Computed values

HSE03 predicts that Ga2V2Nb(001) surface in #12 (4.8 Å thick film) has a theoretical band gap of 0.00 eV.
HSEsol predicts that Ga2Zn2Au5 in #12 has a theoretical band gap of 0.00 eV.
N12 predicts that Pt2YCa in #38 has a theoretical band gap of 0.00 eV.
HSE gives Ag4Zr in #12 a theoretical band gap of 0.00 eV.
HSE gives ScLiK2Cl6(100) surface in #87 (6.9 Å thick film) a theoretical band gap of 5.57 eV.
r²SCAN gives MnMoNbTa(110) surface in #216 (11.0 Å thick film) a theoretical band gap of 0.00 eV.
HSE predicts that CuCo2Hf3 in #123 has a theoretical band gap of 0.00 eV.
HSE predicts that Cd3PbS4 in #8 has a theoretical band gap of 2.01 eV.
SOGGA gives GaAg2SrSi(100) surface in #107 (8.9 Å thick film) a theoretical band gap of 0.00 eV.
HSE gives ZrHf2C3(100) surface in #139 (9.8 Å thick film) a theoretical band gap of 0.00 eV.
HSE gives the (110) surface of ScPtAgIn in F-43m (11.6 Å film) a theoretical band gap of 0.00 eV.
HSEsol gives GaNb2N in #194 a theoretical band gap of 0.00 eV.
HSE gives iridium(III) sulfide(010) surface in #60 (9.0 Å thick film) a theoretical band gap of 0.62 eV.
HSE predicts that LaLu5Nb2O14 in C2/m has a theoretical band gap of 4.45 eV.
r2SCAN-L gives Zn20Fe2Ti in #227 a theoretical band gap of 0.00 eV.
HSE predicts that CuPd(11-20) surface in #166 (9.4 Å thick film) has a theoretical band gap of 0.00 eV. In the lab, bulk CuPd (Pm-3m) shows a band gap of 0 eV (metallic, no gap).
HSEsol predicts that a (11-20) slab of Sn2AgPd (ca. 10 Å thick) has a theoretical band gap of 0.00 eV.
HSE predicts that Cs4La4Se3STe4 in #160 has a theoretical band gap of 2.36 eV.
HSE predicts that a (10-11) slab of yttrium disilicide (~8 Å thick, outermost Si replaced by Ge) has a theoretical band gap of 0.00 eV.
MS-B86bl predicts that AlRuZr(10-10) surface in #189 (8.4 Å thick film) has a theoretical band gap of 0.00 eV.
HSE predicts that InAuPd(11-20) surface in #166 (6.6 Å thick film) has a theoretical band gap of 0.00 eV.
GGA-PBEsol predicts that LaScLu2S6 in Pmn21 has a theoretical band gap of 1.78 eV.
rMS-RPBEl predicts that Co2HfP2(10-11) surface in #164 (13.9 Å thick film) has a theoretical band gap of 0.00 eV.
r²SCAN gives ZnHg2Se3 in #156 a theoretical band gap of 0.00 eV.
HSE06+D3(BJ) predicts that HfSeHBr in #160 has a theoretical band gap of 2.69 eV.
HISS+SOC predicts that a (110) slab of CuAu2Ta (~8 Å thick, outermost Au replaced by Li) has a theoretical band gap of 0.00 eV.
vdW-DF-cx predicts that a sheet of PtS2 in Pbca (3 layers) has a theoretical band gap of 1.35 eV. Experiment gives PtS2 (P-3m1) an optical gap of 1.6 eV (nanostructure, 1 layer).
HISS gives the (010) surface of ZrNi5B2 in Immm (15.2 Å film) a theoretical band gap of 0.00 eV.
r2SCAN+D3(BJ)-ATM gives the (100) surface of In4AlP3Sb2 in I-4m2 (8.6 Å film) a theoretical band gap of 1.05 eV.
HSE predicts that a (11-20) slab of ZnCuPt2Sc4 (approx. thickness: 9 Å, orientation: {110} (parent cubic basis), substitution: Fe for outermost Cu) has a theoretical band gap of 0.00 eV.
HSE gives a (001) slab of Au2Ba3Ge4 (~9 Å thick, indexed on the ordered crystal's axes) a theoretical band gap of 0.00 eV.
OFR2 predicts that AlGaIrCa in #12 has a theoretical band gap of 0.00 eV.